* NbAgO3 (space group R3c): BLYP V/N 13.2 Å³/atom [lab value: NbAgO3 (Pbcm): volume 12.15 Å³/atom (292 K, diffraction)]
* WTaC2 (space group Pmm2), -1% biaxial strain in the (001) plane: DFT (PBE) mean density of states in a window of roughly ±0.2 eV centred on EF 0.615 states/eV per atom, average Fermi velocity 3.629 10⁵ m/s, strain-induced change in total energy 4.998 meV atom⁻¹, avg. in-plane stress (+ = tension) -7.532 GPa
* InCu2GaO4 (space group P-3m1): r2SCAN+D3(BJ) GH 46.83 GPa, VRH Young's modulus 127.7 GPa, elastic stiffness constant C11 205.8 GPa, elastic stiffness constant C12 93.02 GPa, elastic stiffness constant C13 114.2 GPa
* alpha-TeO2, +3% biaxial strain in the (100) plane: HSE06@PBE computed smallest valence-to-conduction band gap at the same k-point 4.171 eV [lab value: unstrained TeO2 (alpha-TeO2 (paratellurite), P41212): smallest direct gap 3.79 eV (powder, diffuse reflectance spectroscopy)]
* B2Al3P4As (space group R3m): DFT (PBEsol) Debye characteristic temperature from elastic data 568.5 K
* Ni2PtCo2 (space group R3m): EAM (force field) V/N 11.8 Å³/atom
* SnMg2SiN4 (space group I-4), at 8 GPa: DFT (PBEsol) computed band-gap energy 2.36 eV
* D022 Al3V: LAK V/N 14.6 Å³/atom
* GeInSbSe4 (space group R3m): PBE+D3(BJ) E_f -0.18 eV atom⁻¹
* GeBi4Te7 (space group P-3m1), at 4 GPa: HSE06@PBE (remark: doubtful: the step to a band edge, which was taken from another method's bands, may not hold here) computed smallest valence-to-conduction band gap at the same k-point 0.453 eV [lab value: GeBi4Te7 (P-3m1) at ambient pressure: band gap 0.21 eV (electrical resistivity)]
* GaB7N8 (space group Imm2), at 0.5 GPa: r2SCAN+D3(BJ) computed smallest valence-to-conduction band gap at the same k-point 2.163 eV
* GaSc2P3 (space group P-6m2): DFT-LDA V/N 17.5 Å³/atom